Within DFT (PBEsol), Ca₃Mg₆SbP₂As₃ (P31m) is found to have a mean electron mass of 0.36 electron masses. A neutral B interstitial in Bi4Se2S (R-3m) (28-atom cell, from the pure elements) was studied in rVV10, where its defect formation energy equals 2.53 eV. Within r²SCAN+rVV10, the (100) face of ZnTa₂O₆ (Imm2) (11.3 Å thick film) is found to have an electron affinity of 3.14 eV. Within DFT (r2SCAN), AgAlSe₂ (R3̄m) is found to have a volume of 23.1 Å³ per atom. In the lab, AgAlSe2 (I-42d) shows a volume of 23.83 Å³/atom (diffraction). The (110) surface of Y4NbN5 (I4) (10.6 Å film) was studied in DFT (PBEsol), where its surface energy equals 1.85 J/m². Hg substituting for Ga (Hg_Ga) (4-fold site) in Ca₂AgGa₃Al₄ (C222) (sublattice concentration 1/9) was studied in DFT (LDA) (remark: doubtful: it includes the strain energy of another functional's geometry), where its substitution energy equals 0.11 eV. TmPtSb (F4̄3m) was studied in WC, where its density of states within about 0.2 eV of the Fermi level equals 5.660 states/eV per atom, its mean Fermi velocity equals 0.485 10⁵ m/s, its spin polarisation near the Fermi level equals -91.65 % and its largest spin moment on one atom equals 1.498 μB. Within DFT (PBEsol), the (010) face of ZrMoN₂ (Pnma) (4.5 Å thick film) is found to have a work function of 3.73 eV. A neutral Ir vacancy defect (Vac_Ir) (4-fold site) in LaIr₂Ga₂ (P4/nmm) (relative to the pure elements, supercell of 30 atoms) was studied in DFT (PBEsol), where its defect formation energy equals 1.46 eV. Within DFT (PBEsol), a (010) film of TaIr2 (about 12 Å thick) is found to have a work function of 5.09 eV. AlGaSSe₂ (Cc) was studied in TASK, where its calculated band gap equals 3.18 eV. Al substituting for vanadium (Al_V) in AlB2-type VB₂ (P6/mmm) (sublattice concentration 1/8) was studied in DFT (LDA) (remark: doubtful: it includes the strain energy of another functional's geometry), where its substitution energy equals 2.58 eV. Within DFT (PBEsol), the (101) face of Ti₄VGe₃ (I4/mcm) (11.1 Å thick film) is found to have a work function of 3.91 eV. A slab model of the (010) surface of Co₅NiGa₆ (approximately 12 Å thick, {110} in cubic notation) was studied in DFT (r2SCAN) (remark: doubtful), where its calculated band gap equals 0.00 eV. Within DFT (r2SCAN), Sn substituting for In (Sn_In) (site 8 of 8) in ordered InP₀.₁₂₅As₀.₃₇₅Sb₀.₅ (Pmm2) (sublattice concentration 1/16) is found to have a lattice constant a of 4.486 Å, a lattice constant b of 4.478 Å, a lattice constant c of 25.22 Å, a mean distance from the doped site to its 4 nearest neighbours of 2.853 Å and a change in volume per atom of 0.902 %. Within MACE-MPA-0 (machine-learned potential), the (010) surface of LaYO4 (Cm) (5.9 Å film) is found to have a surface energy of 1.07 J/m². Within hybrid DFT (HSE06), CoNiPt₂Se₈ (P1) (remark: doubtful: it includes the strain energy of another functional's geometry) is found to have an energy of mixing from CoPtSe4 and NiPtSe4 in the P1 structure of -17.24 meV/atom. Within DFT (PBEsol), In₆TaVO₈ (Pmm2) is found to have a hole mass (harmonic mean over directions) of 0.501 m_e. La₄GaSb (C2/c) was studied in DFT (r2SCAN), where its lattice constant a equals 9.039 Å, its lattice constant b equals 14.42 Å, its lattice constant c equals 6.314 Å, its density equals 6.553 g/cm³, its mean distance to the nearest neighbour equals 3.208 Å and its β of the conventional cell equals 113.0 °. Ru substituting for vanadium (Ru_V) in tetragonal spinel ZnV₂O₄ (sublattice concentration 1/8) was studied in hybrid DFT (HSE06) (remark: doubtful: it includes the strain energy of another functional's geometry), where its substitution energy equals 4.60 eV. The (100) face of UCu₂Ge₂ (I4/mmm) (4.0 Å thick film) was studied in HSE12, where its work function equals 4.45 eV. The (100) surface of La5NiTe2 (Pbam) (12.1 Å film) was studied in hybrid DFT (HSE06), where its density of states within about 0.2 eV of the Fermi level equals 0.969 states/eV per atom. Within DFT (PBEsol), LiLuNiGe (F-43m) is found to have a mean electron mass of 0.55 electron masses. The (110) face of V₃W₅ (P4/mmm) (8.7 Å thick film) was studied in DFT (r2SCAN), where its surface energy equals 3.28 J/m².